Ba2Rh2Zn in C2/c was studied in LDA (remark: doubtful: it includes the strain energy of another functional's geometry), where its energy relative to the R-3m phase equals -103.8 meV atom⁻¹.

Within HSE, Co2Pt4AuNi in P4mm, #99 is found to have a near-Fermi-level density of states (DOS, window half-width ≈ 0.2 eV) of 0.379 states/eV per atom, a spin polarisation in the vicinity of the Fermi level of -38.05 % and a maximum spin magnetic moment on a single atom of 2.408 μ_B.

Within PET-MAD-S 1.6+D3(BJ) (machine-learned potential), InSiGe2C3N in Pm is found to have an atomic volume of 12.2 Å³ per atom.

Within N12-SX, LuAgMo2O8 in P-3m1, #164 (at 15 GPa) is found to have a computed E_g of 3.91 eV. Experiment gives LuAgMo2O8 (scheelite-type, I41/a) at ambient pressure a band gap of 3.08 eV.

IrSn4 in Ccce (-1.2% biaxial strain in the (010) plane) was studied in GGA-PBEsol, where its E_strained − E_unstrained equals 3.457 meV atom⁻¹ and its average of the two in-plane principal stresses (tension taken as positive) equals -2.014 GPa.

Within r2SCAN-L, Sc3IrZn2 in P4/mmm, #123 is found to have a ΔH_f of -0.64 eV atom⁻¹.

Within MACE-MPA-0 (machine-learned potential), La4SnAsTe2 in P2/m is found to have a bulk modulus B of 51 GPa.

Within HSE, Mg2Hg2SSe3 in R3m is found to have a computed E_g of 0.94 eV.

Within rMS-RPBEl, Mg5Cd in Amm2 (remark: doubtful) is found to have a near-Fermi-level density of states (DOS, window half-width ≈ 0.2 eV) of 0.334 states/eV per atom.

Within GGA-PBEsol, Si2GeSn in Pmm2 (+3% biaxial strain in the (001) plane) is found to have an atomic volume of 24.7 Å³ per atom.

Within GGA-PBEsol, Cr3Te2Se2 in C2/m, #12 is found to have a longitudinal acoustic velocity (polycrystalline average) of 3.726 km/s, a shear sound speed (polycrystalline) of 2.101 km/s and a Debye temperature (elastic) of 250.6 K.

Pb5S2SeTe2 in C2/m, #12 was studied in mBJ, where its computed E_g^dir equals 1.094 eV.

Fe2Pt3Cu2 in C2/m, #12 was studied in r²SCAN, where its ΔH_f equals -0.18 eV atom⁻¹.

Within PET-OMat-S (machine-learned potential), AgCuBrI in P3m1, #156 is found to have a C44 of 7.56 GPa, an isotropic Poisson ratio (VRH) of 0.379, a longitudinal acoustic velocity (polycrystalline average) of 2.943 km/s, a shear sound speed (polycrystalline) of 1.299 km/s and a Debye temperature (elastic) of 141.6 K.

cubic GeTe in Fm-3m (at 2 GPa) was studied in rev-vdW-DF2, where its bulk modulus B equals 59 GPa. Experiment gives GeTe (R3m) at ambient pressure a bulk modulus of 35 GPa (synchrotron powder XRD in a diamond anvil cell).

Within r²SCAN, Sn4Ge4SeSTe6 in P-1, #2 (+2.4% biaxial strain in the (001) plane) is found to have an atomic volume of 29.1 Å³ per atom.